Computed values

hybrid DFT (HSE06) predicts that Ga4In2P3Sb3 (No. 156) (remark: doubtful: it includes the strain energy of another functional's geometry) has a formation energy of -0.25 eV per atom. hybrid DFT (HSE06) predicts that In3AlP4 (R3m) (+0.75% shear strain between [11-20] and [0001]) has a calculated smallest direct gap of 1.907 eV. In experiments on In3AlP4 (alloy, P63mc), the band gap is 2.05 eV (nanostructure, 300 K, cathodoluminescence). SevenNet-l3i5 (machine-learned potential) gives BiLu2O8Sb (No. 5) a volume of 12.6 Å³ per atom. DFT (PBEsol) gives CaO4Sn3 (No. 190) a volume of 16.7 Å³ per atom. DFT (r2SCAN) predicts that GaLa4Mg3 (No. 166) has a formation energy of -0.25 eV per atom. DFT (PBEsol) predicts that HfLiNO (No. 59) (remark: doubtful) has a hole mass (harmonic mean over directions) of 0.427 m_e. HSE12s+SOC predicts that La2Ru4Si3Zn (No. 115) has a density of states within about 0.2 eV of the Fermi level of 0.332 states/eV per atom. r²SCAN-L gives BiIn (No. 123) a volume of 30.4 Å³ per atom. In the lab, BiIn (P4/nmm) shows a volume of 29.88 Å³/atom (diffraction). DFT (r2SCAN) predicts that CSi7 (No. 121) (remark: without LO-TO splitting) has a highest zone-center phonon of 692 cm⁻¹. DFT (r2SCAN) gives TaV2 Laves phase (No. 227) (+1.6% biaxial strain in the (111) plane, other dimensions held) a mean distance to the nearest neighbour of 2.667 Å, a shortest distance from Ta to its first shell of neighbours of 2.954 Å and a longest distance from Ta to its first shell of neighbours of 3.117 Å. hybrid DFT (HSE06) gives PdPt6Ti (No. 123) (-1% biaxial strain in the (001) plane) a density of states within about 0.2 eV of the Fermi level of 0.665 states/eV per atom, an energy relative to the unstrained cell of 2.592 meV/atom and a mean in-plane stress, positive in tension of -3.069 GPa. MVS gives Ga2Sb (No. 194) (remark: doubtful) a density of states within about 0.2 eV of the Fermi level of 0.333 states/eV per atom. SG4 gives AuPt6Sb (No. 225) a density of states within about 0.2 eV of the Fermi level of 0.853 states/eV per atom, a shear modulus (Hill average) of 47.70 GPa, a Young's modulus (Hill average) of 134.4 GPa, an elastic constant C11 of 286.7 GPa, an elastic constant C12 of 225.9 GPa and an elastic constant C44 of 64.57 GPa. DFT (r2SCAN) predicts that chalcopyrite AgInS2 (I-42d) has a lattice constant a of 5.892 Å, a lattice constant c of 11.33 Å, a density of 4.843 g/cm³, a mean distance to the nearest neighbour of 2.500 Å, a shortest distance from S to its first shell of neighbours of 2.480 Å and a longest distance from S to its first shell of neighbours of 2.559 Å. Experiment gives it a = 5.88, c = 11.2 Å (chalcopyrite) and a density of 5 g/cm³ (chalcopyrite, X-ray). DFT (r2SCAN) gives CdIn2Ni9 (No. 164) (on the lattice of Pt9CdIn2) a mean distance to the nearest neighbour of 2.750 Å and a mean distance from the Ni site to its 12 nearest neighbours of 2.837 Å. r²SCAN+SOC gives Ca2Sb2Sn (No. 71) a density of states within about 0.2 eV of the Fermi level of 0.329 states/eV per atom. DFT (r2SCAN) predicts that Al4As4InSb (No. 44) (+1% biaxial strain in the (001) plane) has a volume of 25.4 Å³ per atom. DFT (PBEsol) gives Hg3MgS4 (No. 215) (remark: doubtful: two programs disagree under PBEsol) a formation energy of -0.48 eV per atom. DFT (PBEsol) gives La2NiZn (Amm2) a longest distance from Ni to its first shell of neighbours of 3.125 Å. rVV10 gives HPbSeCl (C2/m) (+3% biaxial strain in the (001) plane, other dimensions held) a calculated smallest direct gap of 1.665 eV. PET-MAD-S 1.6 (machine-learned potential) predicts that Au2GaIn3Ti2 (No. 69) has a formation energy of -0.28 eV per atom. DFT (LDA) gives AlBIn2Sb4 (No. 6) a volume of 28.0 Å³ per atom. hybrid DFT (HSE06) gives Al2La2SSe3 (No. 6) a density of 5.311 g/cm³, a mean distance to the nearest neighbour of 2.663 Å, a lattice constant a of 5.913 Å, a lattice constant b of 4.101 Å, a lattice constant c of 7.745 Å and a β of the conventional cell of 90.03 °. rVV10 predicts that GaClBrI (P21/m) has a volume of 34.1 Å³ per atom. DD-RSH-CAM gives Cd2S5SeZn4 (No. 1) (+3% uniaxial strain along [001]) a calculated smallest direct gap of 3.128 eV. DFT (r2SCAN) gives CdGa2S3Se (P1) a formation energy of -0.84 eV per atom. DFT (LDA) gives γ-InSe (R3m) (+2.4% biaxial strain in the (0001) plane, other dimensions held) an energy relative to the unstrained cell of 9.245 meV/atom and a mean in-plane stress, positive in tension of 2.077 GPa. DFT (r2SCAN) gives Cu7Si (No. 225) a lattice constant a of 7.168 Å, a density of 8.528 g/cm³, a mean distance to the nearest neighbour of 2.534 Å, a shortest distance from Si to its first shell of neighbours of 2.534 Å and a longest distance from Si to its first shell of neighbours of 2.534 Å. RPA@r²SCAN gives NiSn2 (No. 225) a formation energy of -0.18 eV per atom. DFT (r2SCAN) gives BCT-OZn a volume of 12.3 Å³ per atom. In experiments on OZn (P63mc), the volume is 11.90 Å³/atom (293 K, diffraction). hybrid DFT (HSE06) gives Y3Au3Ag3Al2Ga (Imm2) a density of states within about 0.4 eV of the Fermi level of 0.311 states/eV per atom and an energy of mixing from YAuAgAl and YAuAgGa in the F-43m structure of -4.680 meV/atom. PET-OMat-S+D3(BJ) (machine-learned potential) gives Br4ClISc2 (No. 8) a formation energy of -2.01 eV per atom.